Calculated properties

formula, symmetry, case, method, theoretical band gap [eV], measured
BaHfSb2O8, P-3m1, -, WC, 2.5, -
VRu3, P63/mmc, -, r2SCAN+SOC, 0.0, -
YScCu6, P4/mmm, at the lattice parameters of YScZn6, DFT-HSE06, 0.0, -
Mg3Ta2NbPt6, Cmmm, -, DFT-r2SCAN, 0.0, -
NaPbIrH6, F-43m, -, TASK, 3.1, -
Cu2Te2Se, R-3m, -, DFT-HSE06, 0.0, -
Ti3W2, R-3m, -, HISS, 0.0, -
delafossite AgAlO2, R-3m, -, rVV10, 1.4, "band gap 3.2 eV (3-layer polytype, powder, diffuse reflectance)"
CdBe2S2Se, Imm2, -, DFT-HSE06, 2.7, -
MgTe, R-3m, -, DFT (LDA), 2.0, "MgTe (zincblende, F-43m): band gap 3.4 eV (direct, low temperature)"
InS, R-3m, -2% biaxial strain in the (0001) plane, B1WC, 2.0, "unstrained InS (β, orthorhombic, Pnnm): band gap 2.07 eV (indirect)"
YVO4, I41/amd, +1.5% uniaxial strain along [001], DFT-HSE06, 4.4, "unstrained YVO4 (zircon, I41/amd): band gap 3.8 eV (single crystal, optical absorption and reflectance)"
AlB2N2P, I-4m2, 10 GPa, DD-r2SCANH, 2.1, -
Mg3Pt2AuGa3, P-62m, -, DFT-PBEsol, 0.0, -
Ba2SrHf3O9, P-3m1, -, DSH, 6.4, -
RbMgCl3, Pm-3m, -, DFT-r2SCAN, 5.2, -
Y2AlN3, Immm, +2.4% biaxial strain in the (010) plane, r2SCAN+D3(BJ)-ATM, 0.9, -
BeMg2Zn2Te5, R3m, under uniaxial strain of +1.2% in the [1-100] direction, DFT-HSE06, 2.6, -
Sr2ThLi2Se5, C2/m, on the lattice of Sr2ThLi2S5, r2SCAN+SOC, 1.2, -
AsPO2F6, P-1, -, HSE06+D3(BJ), 7.4, -
In2Te, Cmcm, -1% biaxial strain parallel to (100), HISS+SOC, 0.0, -
Li7TaO6, R3, "uniaxial ε_[0001] = +2.4%, ε⊥ = 0", WC, 4.4, -
HgZn3S4, Cm, 1.5 GPa, DFT-HSE06, 2.3, -
In2AlP2As, Cm, 1.5 GPa, DFT-HSE06, 1.7, -
GeSb, Fm-3m, on the lattice of AuSb, DFT (LDA), 0.0, -
MgGaBi, F-43m, -, DFT-HSE06, 0.4, -
alpha-SnS, Pnma, +2% biaxial strain parallel to (100), DFT-r2SCAN, 1.5, "unstrained SnS (Pnma): band gap 1.09 eV (300 K, indirect)"
TiCrIr6, P4/mmm, -, DFT-HSE06, 0.0, -
LuAl2Ga2N5, R3m, -, DD-r2SCANH, 3.9, -
Ba3PtO4, I4/mmm, -, DFT-r2SCAN, 2.1, -
SiSe2, I-42d, -, DFT-HSE06, 3.4, SiSe2 (phase not stated): band gap 2.4 eV
SnMgSSe, P-4m2, -, MGGAC, 0.7, -